| formula | space group | case | method | theoretical VBM–CBM gap [eV] | experimental value |
|---|---|---|---|---|---|
| FeGe2 | I4/mcm, #140 | biaxial ε_∥ = +1.6%, (110) plane | HSEsol | 0.00 | unstrained FeGe2 (I4/mcm): band gap 0 eV (metallic, no gap) |
| GaBP2 | P-4m2, #115 | biaxial ε_∥ = +1.2%, (110) plane | rSCAN | 0.56 | - |
| CsCuPo | P4/nmm, #129 | - | hybrid DFT (HSE06) | 0.98 | - |
| ε-InSe | - | - | HSE06+D3(BJ) | 1.17 | band gap 1.31 eV (4 K, near-band-edge photoluminescence peak) |
| Mg3La3CuAu2Zn3 | Imm2, #44 | - | DFT-PBEsol | 0.00 | - |
| BaSrAuAs | F-43m | on the lattice of BaSrAuSb | hybrid DFT (HSE06) | 0.93 | - |
| MgRhGa | P-62m | - | DFT (r2SCAN) | 0.00 | - |
| La3ScS6 | P3m1 | - | rev-vdW-DF2 | 1.78 | - |